First-principles data

Mo2 Si6 W1 in #21, (001) surface plane, 6.6 Å thick layer by PBE (remark: doubtful: it includes the strain energy of another functional's geometry) => surface energy 2.0 J m⁻²
C1 N2 Nb3 in #71, (010) surface plane, 4.4 Å thick layer by optB88-vdW (remark: doubtful: it includes the strain energy of another functional's geometry) => surface energy 1.5 J m⁻²
Ge1 O4 Si1 in #20, (110) surface plane, 15.0 Å thick layer by LAK => ionisation energy 8.7 eV
Co (cobalt), (111) thin film, approximately 10 Å thick, with Pt on the outermost Co sites by revPBE => E_vac − EF 5.0 eV
Ni1 Pd1 Si2 in #26 by MACE-MPA-0 (machine-learned potential) => atomic volume 13 Å3/atom
hexagonal diamond Sn in P63/mmc, (0001) surface, 7.6 Å film, hydrogen-capped by r²SCAN => distance between the slab's top and bottom atomic planes, not counting H 4.647 angstrom, smallest separation between two non-hydrogen atoms 2.822 angstrom
Ni1 Pt1 in #12 by PBEsol => DOS within ~0.2 eV of EF 1.528 states/eV per atom, spin polarization ratio near the Fermi energy -62.96 %, largest local spin magnetic moment μ_spin 0.772 Bohr magnetons [measured: Ni0.5Pt0.5 (alloy, Fm-3m): ordered moment = 0.28 μB (for Ni, magnetic diffuse neutron scattering)]
Cd3 S2 Se1 in #156, neutral selenium vacancy (site 1 of 2), supercell of 36 atoms by r2SCAN+rVV10 (remark: doubtful) => calculated energy separation between the highest filled and lowest empty states 1.322 eV